Crystal, Space group, System, Functional, Remark, Result, experiment
TaMoSn₂S₈, "Pmm2, #25", -, LDA, -, calculated band gap E_g 0.00 eV, -
Mg₂CdCaTe₄, "Cm, #8", -, r²SCAN, -, CBM effective mass 0.21 mₑ, -
Ba2FeGaF9, P21, -, PBE+U, -, unit cell dimension a 5.850 Å; length of lattice vector b 7.657 Å; unit cell dimension c 9.056 Å; angle β between the conventional lattice vectors a and c 91.80 °, -
Pb₂BiNbO₆, "Pmm2, #25", -, MACE-MPA-0 (machine-learned potential), -, enthalpy of formation -1.77 eV per atom, -
Ga₃AlO₆, "Cm, #8", pressurized to 3 GPa, PBE0@PBE, -, calculated E_g^dir 5.391 eV, "Al0.5Ga1.5O3 (alloy, monoclinic beta, C2/m): band gap = 5.15 eV (film, XPS energy loss onset)"
GaTe, -, sheet, PBE+D3(BJ), -, enthalpy of formation -0.24 eV per atom, -
NaLiAu₂Se₂, "P4mm, #99", -, GGA-PBEsol, without LO-TO splitting, ω_max(Γ) 200 cm^-1, -
TaS2, -, sheet, r²SCAN, -, lowest zone-center optical phonon frequency (negative if imaginary) 225.8 cm^-1, -
ZnPtF6, R-3, -, PET-OMat-S (machine-learned potential), -, elastic stiffness constant C44 36.22 GPa, -
TiCrN₂, "P3m1, #156", -, PET-OMat-S (machine-learned potential), -, elastic stiffness constant C44 42.85 GPa; Poisson's ratio (Hill) 0.379; polycrystalline longitudinal elastic wave velocity v_l 7.267 km/s; v_t (polycrystal) 3.203 km/s; elastic Debye temperature θ_D 477.8 K, -
InTe (indium monotelluride), -, "free-standing 2D crystal, fixed InSe cell", MACE-MPA-0 (machine-learned potential), -, lowest zone-center optical phonon frequency (negative if imaginary) 32.41 cm^-1, -
ZrHf₂SiO₈, "Pm, #6", -, GGA-PBEsol, -, directionally averaged hole effective mass (harmonic mean) 1.994 mₑ, -